Crystal  Space group  System  Functional  Remark  Result  measured
manganese aluminum carbide Mn3AlC  Pm-3m  at 5 GPa  DFT (r2SCAN)  -  DOS within ~0.2 eV of E_F 0.572 states/eV per atom; DOS spin polarization near E_F -36.70 %; largest on-site spin moment 3.121 μB  Mn3AlC (perovskite type, Pm-3m) at ambient pressure: ordered moment 1.25 μB (for Mn)
ordered W0.5Mo0.5Se2  -  2D sheet  WC  -  calculated bandgap 1.5 eV  -
ordered W0.5Mo0.5O3  -  2D sheet, -2.4% uniaxial strain along a shortest lattice vector  DFT (PBEsol)  doubtful  ionization potential 8.2 eV  -
zinc-blende GaN  F-43m  -  GFN1-xTB (tight binding)  -  transverse acoustic velocity v_T in polycrystalline form 3.176 km s⁻¹; Debye temperature (elastic) 448.2 K  GaN (P63mc): transverse speed of sound 4.444 km/s (single crystal, average of measured single-crystal elastic constants), Debye temperature 600 K (298 K)
ordered In0.5Ga0.5Se  P63mc  -  PBE+D3  without LO-TO splitting  highest-frequency Γ mode without LO–TO splitting 262 cm^-1  -
BaInP  I41md  at 3 GPa  optB86b-vdW  -  mean atomic volume 28 Å³ per atom  -
GeSi2N4  Imma  +0.8% biaxial strain in the (001) plane  DFT (PBE)  -  mean atomic volume 9 Å³ per atom  -
hafnium nitride HfN  P63/mmc  +3.6% uniaxial strain along [0001]  DFT (PBE)  -  lowest zone-center optical phonon frequency (negative if imaginary) 112.0 cm^-1  -
alpha-BaSnP2O8  -  -  DFT (LDA)  -  CBM effective mass 0.63 m_0  -
Al6PAs5  P3m1  -  revPBE+D3  doubtful: it includes the strain energy of another functional's geometry  ΔE_f -0.5 eV per atom  -
magnesium nickel oxide MgNi2O4  Fd-3m  -  DFT (PBEsol)  -  magnetization M 0.3 Bohr magnetons per atom  -
Al3P2As  P3m1  -  HSE06@PBE  -  calculated bandgap 2.0 eV  -
AuAlTeSe  Pmm2  -  PBE+D3(BJ)  -  a 4.053 Å; lattice parameter b 4.109 Å; cell length c 5.694 Å; crystallographic density D_x 7.539 g cm⁻³; average nearest-neighbour interatomic distance 2.651 Å; shortest Te–neighbor distance in the first coordination shell 2.738 Å  -
nickel chromium platinum oxide NiCr2PtO6  Cmmm  -  DFT (r2SCAN)  -  largest on-site spin moment 2.700 μB  -
Se  C2/m  -  optB86b-vdW  doubtful  DOS within ~0.2 eV of E_F 0.176 states/eV per atom  -
BiSBr  -  2D sheet  DFT (r2SCAN)  -  CBM effective mass 0.15 m_0  -